Task: estimate the GGA-PBE result for the (001) surface of alpha-cristobalite SiO2 (P41212) (8.9 Å film).
Answer: ionisation energy 8.11 eV
As measured, SiO2 (amorphous) has an ionisation energy of 9.4 eV.

Q: What does LAK give for marcasite-type FeP2 (remark: doubtful: it includes the strain energy of another functional's geometry)?
A: The E_f is -0.13 eV atom⁻¹.
Experiment gives FeP2 (Pnnm) a formation enthalpy of -192 kJ/mol (298 K).

Q: What does PBE+D4 give for Cu3Au-type AuAg3(111) (7.2 Å film)?
A: The workfunction is 4.75 eV.

Q: What does MS2 give for O_i× in C15 CaRh2 (24-atom cell)?
A: The near-Fermi-level density of states (DOS, window half-width ≈ 0.4 eV) is 0.716 states/eV per atom.

Q: What does r²SCAN give for orthorhombic PdSi(010) (6.9 Å film)?
A: The workfunction is 4.69 eV.

Task: estimate the HSE result for Al4 As5 Ga1(100) (No. 82) (9.0 Å film).
Answer: E_vac − E_CBM 4.21 eV

Task: estimate the SCAN result for Al1 As1(110) (6.1 Å film) (remark: doubtful: it includes the strain energy of another functional's geometry).
Answer: surface energy σ 0.93 J/m²

Task: estimate the r²SCAN result for Na6AsPS8 (P-4).
Answer: unit-cell parameter a 6.955 angstrom and c 7.114 angstrom

Task: estimate the GGA-PBEsol result for Ge_N in In1 N2 Sc1 (No. 166) (1 in 14) (remark: doubtful).
Answer: net magnetic moment of the simulation cell (spin only) 0.421 Bohr magnetons and maximum local spin moment 0.094 Bohr magnetons

Task: estimate the GGA-PBE result for the (010) surface of PdAg2ZnAl4 (Amm2) (7.4 Å film).
Answer: workfunction 4.11 eV

Task: estimate the PBE+U result for rutile TiO2(001) (5.9 Å film).
Answer: computed min. direct gap 3.033 eV
Experiment gives bulk TiO2 (rutile, P42/mnm) a smallest direct gap of 3.2 eV.

Task: estimate the r²SCAN result for Va_Se× (site 2 of 3) in Cd5 Se3 Te3 Zn1 (No. 8) (36-atom cell, from the pure elements).
Answer: E_form 2.94 eV

Task: estimate the SevenNet-0+D3(BJ) (machine-learned potential) result for Cs1 Ga2 Rb1 S4 (No. 5).
Answer: VRH shear modulus G 6.85 GPa and Hill Young's modulus EH 18.20 GPa

Q: What does GGA-PBE give for C14 Laves phase ZrRe2?
A: The near-Fermi-level density of states (DOS, window half-width ≈ 0.4 eV) is 0.944 states/eV per atom.

Task: estimate the GGA-PBE result for Va_Al× in Al1 Mn1 O3 (No. 2) (30-atom cell).
Answer: net magnetic moment of the simulation cell (spin only) 1 Bohr magnetons and maximum local spin moment 3.005 Bohr magnetons

Q: What does GGA-PBE give for Hg1 Mg1 S2 (No. 160)?
A: The average volume per atom is 25.0 Å³ per atom.

Task: estimate the GGA-PBE result for cubic ZrN(001) (9.2 Å film).
Answer: mean NN distance 2.215 angstrom, geometric slab thickness excluding atomic radii 6.946 angstrom and smallest interatomic separation 2.135 angstrom

Q: What does GGA-PBEsol give for the (100) surface of CoNi2 (C2/m) (12.0 Å film)?
A: The workfunction is 5.20 eV.

Task: estimate the GGA-PBEsol result for LiAuCuIn (F-43m).
Answer: near-Fermi-level density of states (DOS, window half-width ≈ 0.2 eV) 0.258 states/eV per atom and Fermi velocity averaged over the Fermi surface 12.33 10⁵ m/s

Task: estimate the HSE06@PBE result for α-SnSe (Pnma).
Answer: computed min. direct gap 1.085 eV
Experimentally, SnSe (Pnma) has a smallest direct gap of 1.07 eV (orthorhombic (GeS-type, Pnma), single crystal, 20 K, photoreflectance).

Task: estimate the r2SCAN+D3(BJ)-ATM result for Va_O× (next to 2 Ir) in Ba2 Ir1 O4 (No. 139) (35-atom cell).
Answer: near-Fermi-level density of states (DOS, window half-width ≈ 0.4 eV) 0.480 states/eV per atom

Q: What does LDA give for Al6 Co1(110) (No. 71) (11.3 Å film)?
A: The near-Fermi-level density of states (DOS, window half-width ≈ 0.2 eV) is 0.465 states/eV per atom.

Q: What does GGA-PBE give for MnP-type NiGe(100) (10.6 Å film) (remark: doubtful: it includes the strain energy of another functional's geometry)?
A: The surface energy σ is 1.66 J/m².

Task: estimate the HSE06@PBE result for Al3 As2 Sb1(11-20) (No. 156) (4.2 Å film).
Answer: E_vac − E_CBM 3.40 eV